With DFT (PBE), we obtain for SnZrSr2O6 (P4/mbm, #127) (remark: without LO-TO splitting) an ω_max(Γ) of 766 1/cm.

Calculations on Ni9Pt2Co (P4/mmm, #123) with PET-OMat-S (machine-learned potential) (remark: without LO-TO splitting) yield an ω_max(Γ) of 268 1/cm.

Calculations on rocksalt CaTe with PBE+D3 (remark: without LO-TO splitting) yield an ω_max(Γ) of 158 1/cm.

Calculations on SnBaS2 (R-3m, #166) (lattice fixed to that of PbSnS2) with DFT (PBEsol) (remark: without LO-TO splitting) yield an ω_max(Γ) of 265 1/cm.

With Stillinger-Weber (force field), we obtain for Zn2Hg2S3Se (P3m1, #156) (remark: without LO-TO splitting) an ω_max(Γ) of 448 1/cm.

With RPBE, we obtain for a sheet of BAs (remark: without LO-TO splitting) an ω_max(Γ) of 803 1/cm.

With PET-OMAD-S (machine-learned potential), we obtain for HfVSiGe (Pmm2) (remark: without LO-TO splitting) an ω_max(Γ) of 356 1/cm.

Calculations on Al2ScYN4 (P2/m, #10) (biaxial ε∥ = -1.5%, (001) plane) with SevenNet-0 (machine-learned potential) (remark: without LO-TO splitting) yield an ω_max(Γ) of 740 1/cm.

With PET-OMAD-S (machine-learned potential), we obtain for ZnCdSSe (P3m1, #156) (pressurized to 4 GPa) (remark: without LO-TO splitting) an ω_max(Γ) of 341 1/cm.

Calculations on Sr8K2Si3S5 (Fmm2, #42) with SevenNet-l3i5 (machine-learned potential) (remark: without LO-TO splitting) yield an ω_max(Γ) of 396 1/cm.

Calculations on GaAl5N6 (Pm) with DFT (PBEsol) (remark: without LO-TO splitting) yield an ω_max(Γ) of 780 1/cm.

With r2SCAN+rVV10, we obtain for SnHfS4 (P2/m, #10) (remark: without LO-TO splitting) an ω_max(Γ) of 336 1/cm.

With GFN1-xTB (tight binding), we obtain for an atomically thin sheet of MoWSe4 (in-plane strain: -2%, biaxial) (remark: without LO-TO splitting) an ω_max(Γ) of 316 1/cm.

With DFT (r2SCAN), we obtain for Al2NP (P3m1, #156) (remark: without LO-TO splitting) an ω_max(Γ) of 661 1/cm.

With DFT (r2SCAN), we obtain for ZnTe (F-43m) (+1.6% biaxial strain in the (001) plane) (remark: without LO-TO splitting) an ω_max(Γ) of 172 1/cm. When unstrained ZnTe (zinc blende, F-43m) is measured, the highest zone-centre phonon is 177 cm⁻¹ (single crystal, 300 K, off-resonance Raman).

With SevenNet-l3i5 (machine-learned potential), we obtain for PdFe2 (P-6m2, #187) (remark: without LO-TO splitting) an ω_max(Γ) of 367 1/cm.

Calculations on InGaPBi (R3m, #160) with PET-OMat-S (machine-learned potential) (remark: without LO-TO splitting) yield an ω_max(Γ) of 308 1/cm.

Calculations on YbMg2SbBi (P3m1, #156) (uniaxial strain ε = -0.75% along [0001]) with SevenNet-l3i5 (machine-learned potential) (remark: without LO-TO splitting) yield an ω_max(Γ) of 211 1/cm.

With MACE-MPA-0 (machine-learned potential), we obtain for Ni6MoW (P-6m2, #187) (remark: without LO-TO splitting) an ω_max(Γ) of 219 1/cm.

Calculations on orthorhombic perovskite PbBaO3 (uniaxial strain ε = +0.5% along [100]) with DFT (PBEsol) (remark: without LO-TO splitting) yield an ω_max(Γ) of 590 1/cm.

Calculations on B2 MoW (biaxial ε∥ = -0.75%, (001) plane) with EAM (force field) (remark: without LO-TO splitting) yield an ω_max(Γ) of 202 1/cm.

With DFT (PBEsol), we obtain for Al4GaP5 (Imm2, #44) (pressurized to 0.5 GPa) (remark: without LO-TO splitting) an ω_max(Γ) of 450 1/cm.

With DFT (PBEsol), we obtain for Al3GaN4 (P3m1, #156) ((0001) in-plane biaxial strain of +3%, no out-of-plane cell relaxation) (remark: without LO-TO splitting) an ω_max(Γ) of 764 1/cm.

With DFT (PBEsol), we obtain for w-BN (uniaxial strain ε = +0.5% along [0001]) (remark: without LO-TO splitting) an ω_max(Γ) of 1113 1/cm. Experimentally, unstrained BN (hexagonal, P63/mmc) has a highest zone-centre phonon of 1370 cm⁻¹ (Lorentz oscillator parameters from literature infrared data).